Simulation summary

Task: estimate the r²SCAN+rVV10 result for Cs₂GeTeSe₂ [C2/m].
Answer: volume 39.1 Å³ per atom

Q: What does r2SCAN meta-GGA give for Li6Ba [P4/mmm]?
A: The volume is 27.9 Å³ per atom.

Q: What does r2SCAN meta-GGA give for Cu2AlBS4 [I-42m]?
A: The volume is 16.1 Å³ per atom.

Q: What does r²SCAN+rVV10 give for GaFe₂AgTe₄ [I-42m]?
A: The volume is 28.8 Å³ per atom.

Task: estimate the r2SCAN meta-GGA result for Be₂Mn [P6₃/mmc].
Answer: volume 9.3 Å³ per atom

Task: estimate the r2SCAN meta-GGA result for ordered Mg₀.₂₅Hg₀.₅Zn₀.₂₅S [P-4m2].
Answer: volume 23.4 Å³ per atom

Task: estimate the r2SCAN meta-GGA result for Al₃Au₂IrHf₃ [P3m1].
Answer: volume 17.5 Å³ per atom

Task: estimate the r2SCAN meta-GGA result for LiSH [Cc].
Answer: volume 15.7 Å³ per atom
Experiment gives LiSH (Ama2) a volume of 15.90 Å³/atom (diffraction).